Computed values

Crystal	Symmetry	Case	Functional	Theoretical band gap [eV]	measured
C22H24S2	No. 2	at 0.5 GPa	SCC-DFTB+LJ (tight binding)	2.79	-
vacancy-ordered double perovskite cesium tellurium bromide	-	+1.5% uniaxial strain along [001], other dimensions held	DFT-LDA	2.09	unstrained Cs2TeBr6 (Fm-3m): optical gap = 2.2 eV (optical)
MnFe8Pd2Ni	Pmm2	+1.2% uniaxial strain along [001]	HSE	0.00	-
krypton (Kr)	No. 229	-	r²SCAN+D3(BJ)	8.04	Kr (solid): band gap = 11.6 eV (direct)
Bi2TeO6	No. 41	+0.75% biaxial strain in the (001) plane	HSE	2.71	-
Mg6STe5	No. 156	-	r²SCAN	2.55	-
Ga2Al4P5As	No. 8	-	r²SCAN	1.78	-
Ba2HgAs2	No. 36	-0.8% biaxial strain in the (001) plane	evGW@r²SCAN	0.49	-
NbNi2Al8	No. 71	+4.5% biaxial strain in the (100) plane	optB88-vdW	0.00	-
Pb2Cd3Se3Te2	R3m	on the lattice of Hg2Cd3Se3Te2	HSE	1.03	-
GaAl3BP5	No. 160	-	HSE	1.85	-
Ti5WMn4	No. 123	at 8 GPa	r²SCAN	0.00	-
C30H32N2O2	P-1	-	DFT-LDA	0.64	-
Rb2AgF5	P4/mmm	-	PBEsol+D3(BJ)	0.00	-
tungsten dioxide (WO2)	No. 60	on the lattice of SnO2	vdW-DF	0.00	-
LaOH	No. 166	-	RS-DDH	4.62	-
sodium hexafluoroaluminate (Na3AlF6)	No. 139	at 20 GPa	HSE	8.09	-
Sc3GeN	No. 221	at 6 GPa	HSE12	0.00	-
Al3Cu4	I4/mmm	-	PBEsol+SOC	0.00	Al3Cu4 (monoclinic): band gap = 0 eV (metallic, no gap)
BaNiIrSi2	I-4m2	on the lattice of BaPtIrSi2	HSE	0.00	-
InAl5SbAs5	No. 156	at 1 GPa	PBE0	1.93	-
Ni2SiSe4	No. 227	-	GGA-PBEsol	0.00	-
Nb4B2SnSe	No. 187	-	MS-PBEl	0.00	-
manganese(II) fluoride (MnF2)	No. 125	-	LMBJ	6.33	MnF2 (rutile, P42/mnm): band gap = 9.0 eV
BaRhPb3	No. 107	-	r²SCAN	0.00	-
Sn3Pb3STe5	No. 8	-	HSE	0.44	-
C4H4O2	No. 4	-	HSE06+D3	5.04	-
Ti2SnS3Se3	No. 156	on the lattice of Hf2SnS3Se3	HSE12s	0.75	-
Ti2WMoCo8	No. 156	at 3 GPa	GGA-PBEsol	0.00	-
YNbS4	C2/c	-	HSE	0.96	-
beryllium telluride (BeTe)	No. 216	-0.8% biaxial strain in the (111) plane	GGA-PBEsol	1.77	unstrained BeTe (F-43m): band gap = 2.8 eV
GeSe2	Fdd2	+3.6% shear strain between [100] and [010]	HSE	2.50	unstrained GeSe2 (amorphous): optical gap = 2.25 eV